Simulation summary

Within PBE+D3(BJ), monoclinic BiTaS$_2$Se$_2$ (space group Cm, no. 8) (+3% uniaxial strain along [010]) is found to have an a-axis lattice constant of 12.17 Å, a length of lattice vector b of 3.697 Å, a c of 6.567 Å, a volumetric mass density of 6.950 g/cc, an average nearest-neighbor distance of 2.542 Å and a distance from sulfur to the closest atom in its first coordination shell of 2.309 Å.
Within PBEsol, stannite Cu2CdSnSe4 (space group I-42m) (-1.6% biaxial strain in the (001) plane) is found to have an a-axis lattice constant of 5.711 Å, a c of 11.64 Å, a volumetric mass density of 5.895 g/cc, an average nearest-neighbor distance of 2.438 Å, a distance from copper to the closest atom in its first coordination shell of 2.382 Å and a maximum distance from Cu to its first-shell neighbors of 2.382 Å. In experiments on unstrained Cu2CdSnSe4 (stannite, I-42m), a = 5.829, c = 11.404 Å (ceramic, 300 K, powder XRD). In experiments on unstrained Cu2CdSnSe4 (tetragonal, I-42m), the density is 5.77 g/cm³.
tetragonal Al$_4$PAs$_3$ (space group P$\bar{4}$m2, no. 115) was studied in PBEsol, where its a-axis lattice constant equals 3.981 Å, its c equals 11.25 Å, its volumetric mass density equals 3.388 g/cc and its average nearest-neighbor distance equals 2.430 Å.
LaYSc2O6 (space group P-3m1) (-1% biaxial strain in the (0001) plane) was studied in r2SCAN, where its a-axis lattice constant equals 3.628 Å, its c equals 12.45 Å, its volumetric mass density equals 4.841 g/cc, its average nearest-neighbor distance equals 2.118 Å, its distance from yttrium to the closest atom in its first coordination shell equals 2.310 Å and its maximum distance from Y to its first-shell neighbors equals 2.310 Å.
hexagonal HfTaN$_2$ (space group P$\bar{6}$m2, no. 187) was studied in LDA, where its a-axis lattice constant equals 2.999 Å, its c equals 5.480 Å, its volumetric mass density equals 15.07 g/cc and its average nearest-neighbor distance equals 2.195 Å.
tetragonal LaLuO$_3$ (space group I4/mcm, no. 140) was studied in PBEsol, where its a-axis lattice constant equals 5.811 Å, its c equals 8.350 Å, its volumetric mass density equals 8.525 g/cc and its average nearest-neighbor distance equals 2.201 Å.
Within PBE, orthorhombic Hf$_2$ZrTiN$_4$ (space group Pmm2, no. 25) (+1% biaxial strain in the (001) plane) is found to have an a-axis lattice constant of 3.216 Å, a length of lattice vector b of 4.538 Å, a c of 6.311 Å, a volumetric mass density of 9.953 g/cc, an average nearest-neighbor distance of 2.233 Å and a distance from nitrogen to the closest atom in its first coordination shell of 2.194 Å.
Within PBE, B2 MgLa (space group Pm-3m) is found to have an a-axis lattice constant of 3.961 Å, a volumetric mass density of 4.360 g/cc, an average nearest-neighbor distance of 3.431 Å, a distance from magnesium to the closest atom in its first coordination shell of 3.431 Å and a maximum distance from Mg to its first-shell neighbors of 3.431 Å. Measurements on it find a = 3.96 Å (CsCl type, 298 K).
Within PBEsol, orthorhombic Ba$_2$TiSnO$_6$ (space group Amm2, no. 38) is found to have an a-axis lattice constant of 8.043 Å, a length of lattice vector b of 5.769 Å, a c of 5.792 Å, a volumetric mass density of 6.638 g/cc, an average nearest-neighbor distance of 2.121 Å and a distance from tin to the closest atom in its first coordination shell of 2.041 Å.
Within PBE, In4PAs2Sb (space group Amm2) (-0.8% uniaxial strain along [010]) is found to have an a-axis lattice constant of 4.414 Å, a length of lattice vector b of 8.784 Å, a c of 12.53 Å, a volumetric mass density of 5.207 g/cc, an average nearest-neighbor distance of 2.652 Å and a distance from indium to the closest atom in its first coordination shell of 2.612 Å.
Within PBEsol, hexagonal Zn$_2$SSe (space group P$\bar{6}$m2, no. 187) (at 4 GPa) is found to have an a-axis lattice constant of 3.607 Å, a c of 5.892 Å, a volumetric mass density of 6.046 g/cc, an average nearest-neighbor distance of 2.535 Å and a mean distance between the zinc site and the 7 closest atoms of 2.591 Å.
rhombohedral Li$_{16}$TaNbP$_8$O (space group R3, no. 146) (+1% biaxial strain in the (0001) plane) was studied in PBEsol, where its a-axis lattice constant equals 7.082 Å, its c equals 29.66 Å, its volumetric mass density equals 2.509 g/cc, its average nearest-neighbor distance equals 2.343 Å, its distance from niobium to the closest atom in its first coordination shell equals 2.355 Å and its maximum distance from Nb to its first-shell neighbors equals 2.370 Å.
WMoS3Te (space group P3m1) (+1.6% biaxial strain in the (0001) plane) was studied in PBE+D3(BJ), where its a-axis lattice constant equals 3.284 Å, its c equals 24.95 Å, its volumetric mass density equals 7.175 g/cc, its average nearest-neighbor distance equals 2.473 Å, its distance from sulfur to the closest atom in its first coordination shell equals 2.411 Å and its maximum distance from S to its first-shell neighbors equals 2.437 Å.
monoclinic TaW$_3$Se$_5$Te$_3$ (space group Pm, no. 6) (-0.75% uniaxial strain along [100]) was studied in PBE+D3(BJ), where its a-axis lattice constant equals 5.836 Å, its length of lattice vector b equals 3.402 Å, its c equals 13.15 Å, its volumetric mass density equals 9.602 g/cc, its average nearest-neighbor distance equals 2.589 Å and its distance from tellurium to the closest atom in its first coordination shell equals 2.714 Å.
Within PBEsol, tetragonal Mg$_7$La (space group P4/mmm, no. 123) (-2% biaxial strain in the (001) plane) is found to have an a-axis lattice constant of 4.870 Å, a c of 8.152 Å, a volumetric mass density of 2.654 g/cc, an average nearest-neighbor distance of 3.129 Å, a distance from lanthanum to the closest atom in its first coordination shell of 3.274 Å and a maximum distance from La to its first-shell neighbors of 3.444 Å.
Pd6AlBi (space group P4/mmm) (-0.5% uniaxial deformation along [001]) was studied in PBEsol, where its a-axis lattice constant equals 3.974 Å, its c equals 7.846 Å, its volumetric mass density equals 11.72 g/cc, its average nearest-neighbor distance equals 2.730 Å, its distance from bismuth to the closest atom in its first coordination shell equals 2.810 Å and its maximum distance from Bi to its first-shell neighbors equals 2.884 Å.
TaNbN2 (space group Pmm2) (at 10 GPa) was studied in LDA, where its a-axis lattice constant equals 2.829 Å, its length of lattice vector b equals 2.891 Å, its c equals 5.004 Å, its volumetric mass density equals 12.24 g/cc, its average nearest-neighbor distance equals 2.181 Å and its distance from nitrogen to the closest atom in its first coordination shell equals 2.174 Å.
trigonal Ga$_3$Al$_3$N$_4$Sb$_2$ (space group P3m1, no. 156) was studied in rev-vdW-DF2, where its a-axis lattice constant equals 3.136 Å, its c equals 22.15 Å, its volumetric mass density equals 5.189 g/cc, its average nearest-neighbor distance equals 2.155 Å, its distance from antimony to the closest atom in its first coordination shell equals 2.763 Å and its maximum distance from Sb to its first-shell neighbors equals 3.449 Å.
trigonal HfZrTiN$_3$ (space group P3m1, no. 156) (+1% uniaxial strain along [0001]) was studied in PBEsol, where its a-axis lattice constant equals 3.128 Å, its c equals 7.712 Å, its volumetric mass density equals 9.137 g/cc, its average nearest-neighbor distance equals 2.193 Å, its distance from zirconium to the closest atom in its first coordination shell equals 2.253 Å and its maximum distance from Zr to its first-shell neighbors equals 2.285 Å.
W2TiReS8 (space group P3m1) (+1% uniaxial strain along [11-20]) was studied in PBE+D3(BJ), where its a-axis lattice constant equals 3.196 Å, its c equals 23.68 Å, its volumetric mass density equals 6.760 g/cc, its average nearest-neighbor distance equals 2.401 Å, its distance from titanium to the closest atom in its first coordination shell equals 2.390 Å and its maximum distance from Ti to its first-shell neighbors equals 2.413 Å.
tetragonal Pb$_2$Cd$_3$ZnSe$_6$ (space group P4/mmm, no. 123) (at 2 GPa) was studied in r2SCAN, where its a-axis lattice constant equals 4.119 Å, its c equals 16.90 Å, its volumetric mass density equals 7.479 g/cc, its average nearest-neighbor distance equals 2.747 Å, its distance from lead to the closest atom in its first coordination shell equals 2.913 Å and its maximum distance from Pb to its first-shell neighbors equals 2.983 Å.
Within PBEsol, tetragonal ZrO$_2$ (space group P4$_2$/nmc, no. 137) (+1.5% uniaxial strain along [001]) is found to have an a-axis lattice constant of 3.581 Å, a c of 5.254 Å, a volumetric mass density of 6.074 g/cc, an average nearest-neighbor distance of 2.071 Å, a distance from oxygen to the closest atom in its first coordination shell of 2.071 Å and a maximum distance from O to its first-shell neighbors of 2.071 Å. In experiments on unstrained ZrO2 (P42/nmc), a = 3.599, c = 5.159 Å (powder X-ray diffraction). In experiments on unstrained ZrO2 (tetragonal, P42/nmc), the density is 6.1 g/cm³ (theoretical density).
Within PBEsol, orthorhombic LaPdFeGe$_2$ (space group F222, no. 22) (-1.6% biaxial strain in the (001) plane) is found to have an a-axis lattice constant of 5.885 Å, a length of lattice vector b of 5.902 Å, a c of 10.36 Å, a volumetric mass density of 8.245 g/cc, an average nearest-neighbor distance of 2.601 Å and a distance from germanium to the closest atom in its first coordination shell of 2.447 Å.
orthorhombic Ba$_2$SrTi$_3$O$_9$ (space group Cmmm, no. 65) (-1.5% biaxial strain in the (001) plane) was studied in PBEsol, where its a-axis lattice constant equals 5.507 Å, its length of lattice vector b equals 16.50 Å, its c equals 3.992 Å, its volumetric mass density equals 5.950 g/cc, its average nearest-neighbor distance equals 2.110 Å and its distance from oxygen to the closest atom in its first coordination shell equals 1.933 Å.